DFT results

crystal; space group; case; method; remark; result; observed
TiTaSiGe; Pmmn; +1.2% equibiaxial strain in (100); MACE-MPA-0 (machine-learned potential); -; "elastic strain energy 2.936 meV per atom; direction-averaged in-plane stress σip (positive for tension) 2.432 GPa"; -
Na2SiO3; Cmc2_1; +2.4% equibiaxial strain in (010); HSE06@PBE; -; calculated band gap Eg 5.5 eV; -
Y3Sc2InP6; P3m1; -; WC; doubtful: it includes the strain energy of another functional's geometry; E_f -1.3 eV per atom; -
ordered Ge0.1Si0.9; I-4m2; -; GGA-PBEsol; -; hole effective mass mh* harmonically averaged over directions 0.206 m₀; -
ordered GeS0.5Se0.5; Pmn2_1; [100] axis strained uniaxially by -1.5%; GW (G0W0@PBE); -; calculated band gap Eg 1.1 eV; unstrained GeS0.5Se0.5 (alloy, Pnma): band gap = 1.38 eV (polarised absorption and photoreflectance)
LaCu; Pm-3m; -; GGA-PBEsol; -; average volume per atom 23 Å3/atom; -
LaVSb3; Pbcm; -; GGA-PBE; -; average volume per atom 26 Å3/atom; -
Cs2Pb2ClBr5; Fmm2; -; r²SCAN; -; conduction-band effective mass 0.25 m₀; -
SnCd2F6; Cmmm; -; GGA-PBE; -; "transverse sound velocity vt of the polycrystalline aggregate 1.883 km s⁻¹; Debye temperature from elastic constants 257.5 K"; -
GeSi11; Cm; -; Tersoff (force field); -; "Hill-averaged shear modulus GH 52.76 GPa; polycrystalline Young's modulus (Hill) 133.7 GPa; Hill-averaged Poisson ratio 0.267; HV (empirical estimate) 7.967 GPa; longitudinal wave velocity of the polycrystalline aggregate 7.979 km s⁻¹; transverse sound velocity vt of the polycrystalline aggregate 4.496 km s⁻¹"; -
LiAg2Ga; Fm-3m; -; LDA; -; calculated band gap Eg 0.0 eV; -
ordered InSe0.5S0.5; R3m; -; PET-MAD-S 1.6+D3(BJ) (machine-learned potential); -; average volume per atom 28 Å3/atom; -